cadmium manganese sulfide (CdMnS2) in Cm, -0.5% (100) biaxial strain
functional: PBEsol
lattice constant a: 6.853 Å
lattice constant b: 3.988 Å
lattice constant c: 6.874 Å
density: 4.327 g/cm³
mean distance to the nearest neighbour: 2.387 Å
shortest distance from Cd to its first shell of neighbours: 2.494 Å

intermetallic ScMoFe in Imma
functional: PBEsol
lattice constant a: 5.087 Å
lattice constant b: 5.185 Å
lattice constant c: 7.014 Å
density: 7.064 g/cm³
mean distance to the nearest neighbour: 2.650 Å

defect chalcopyrite mercury selenogallate in I-4, uniaxially strained by +1% along [001]
functional: r2SCAN
lattice constant a: 5.788 Å
lattice constant c: 10.96 Å
density: 5.936 g/cm³
mean distance to the nearest neighbour: 2.461 Å
shortest distance from Hg to its first shell of neighbours: 2.676 Å
longest distance from Hg to its first shell of neighbours: 2.676 Å
lab value: unstrained HgGa2Se4 (defect chalcopyrite, I-4): a = 5.715, c = 10.78 Å (298 K), density = 6.18 g/cm³

Ti3C2Si MAX phase
functional: r2SCAN
lattice constant a: 3.067 Å
lattice constant c: 17.69 Å
density: 4.511 g/cm³
mean distance to the nearest neighbour: 2.205 Å
shortest distance from Ti to its first shell of neighbours: 2.087 Å
longest distance from Ti to its first shell of neighbours: 2.186 Å
lab value: a = 3.067, c = 17.671 Å (312 MAX phase), density = 4520 kg/m³

ScGe2SbTe5 in P3m1, at 3 gigapascals
functional: r2SCAN+rVV10
lattice constant a: 4.129 Å
lattice constant c: 16.70 Å
density: 6.397 g/cm³
mean distance to the nearest neighbour: 2.882 Å
shortest distance from Sb to its first shell of neighbours: 2.925 Å
longest distance from Sb to its first shell of neighbours: 3.195 Å

CH4N2Se in Pmc21, at 1 GPa
functional: HSE06+D3
lattice constant a: 8.566 Å
density: 2.311 g/cm³
mean distance to the nearest neighbour: 1.159 Å
shortest distance from Se to its first shell of neighbours: 1.863 Å
longest distance from Se to its first shell of neighbours: 1.863 Å
change in volume: -8.119 %

Ti2Sn in P63/mmc
functional: PBEsol
lattice constant a: 4.692 Å
lattice constant c: 5.568 Å
density: 6.708 g/cm³
mean distance to the nearest neighbour: 2.734 Å
lab value: a = 4.65 Å (hP6)

titanium(II) selenide in Pnma, -3.6% (001) biaxial strain
functional: r2SCAN
lattice constant a: 6.233 Å
lattice constant b: 3.355 Å
lattice constant c: 6.442 Å
density: 6.253 g/cm³
mean distance to the nearest neighbour: 2.510 Å
shortest distance from Ti to its first shell of neighbours: 2.510 Å
lab value: TiSe (Pnma): a = 6.462, b = 3.494, c = 6.222 Å (diffraction, on the paper's own axes)